{"formula": "β-BeO", "case": "under uniaxial strain of +1% in the [110] direction", "xc": "r2SCAN", "remark": "without LO-TO splitting", "highest Γ-point phonon frequency [cm⁻¹]": 994, "experiment": "unstrained BeO (bromellite, P63mc): highest zone-centre phonon = 1097 cm⁻¹ (Raman)"}
{"formula": "Ag2 Cd1 Ge1 Se1 Te3", "sg": "Cm", "case": "under uniaxial strain of +1% in the [100] direction", "xc": "PBEsol", "remark": "without LO-TO splitting", "highest Γ-point phonon frequency [cm⁻¹]": 233}
{"formula": "B2 NiAl", "sg": "Pm-3m", "xc": "optB88-vdW", "remark": "without LO-TO splitting", "highest Γ-point phonon frequency [cm⁻¹]": 280}
{"formula": "ordered Mg0.5Cd0.25Zn0.25O", "sg": "Pmmm", "xc": "PBEsol", "remark": "without LO-TO splitting", "highest Γ-point phonon frequency [cm⁻¹]": 544}
{"formula": "magnesium chromium hydride (MgCrH6)", "sg": "R-3", "xc": "PBEsol", "remark": "without LO-TO splitting", "highest Γ-point phonon frequency [cm⁻¹]": 1455}
{"formula": "K1 O2 Sb1", "sg": "C2/c", "xc": "PET-OMAD-S (machine-learned potential)", "remark": "without LO-TO splitting", "highest Γ-point phonon frequency [cm⁻¹]": 570}
{"formula": "MoP", "sg": "Cmcm", "case": "on the lattice of CrP", "xc": "r2SCAN", "remark": "without LO-TO splitting", "highest Γ-point phonon frequency [cm⁻¹]": 605, "experiment": "unstrained MoP (P-6m2): highest zone-centre phonon = 409 cm⁻¹ (single crystal, Raman at room temperature)"}
{"formula": "Fr4ZnSb2", "sg": "R-3m", "xc": "HSE06", "remark": "without LO-TO splitting", "highest Γ-point phonon frequency [cm⁻¹]": 270}
{"formula": "C2 Cs1 O2", "sg": "C2/m", "case": "under uniaxial strain of +2.4% in the [010] direction", "xc": "PBEsol", "remark": "without LO-TO splitting", "highest Γ-point phonon frequency [cm⁻¹]": 1773}
{"formula": "bismuth vanadium oxide (BiVO4)", "sg": "I41/a", "case": "lattice parameters set to InVO4 values", "xc": "r2SCAN", "remark": "without LO-TO splitting", "highest Γ-point phonon frequency [cm⁻¹]": 883, "experiment": "unstrained BiVO4 (C2/c): highest zone-centre phonon = 831 cm⁻¹ (295 K, Raman scattering)"}
{"formula": "niobium rhodium germanide (NbRhGe)", "sg": "F-43m", "xc": "LDA", "remark": "without LO-TO splitting", "highest Γ-point phonon frequency [cm⁻¹]": 251}
{"formula": "lead oxide (PbO2)", "sg": "Pnma", "xc": "PBEsol", "remark": "without LO-TO splitting", "highest Γ-point phonon frequency [cm⁻¹]": 534, "experiment": "PbO2 (P42/mnm): highest zone-centre phonon = 653 cm⁻¹ (Raman)"}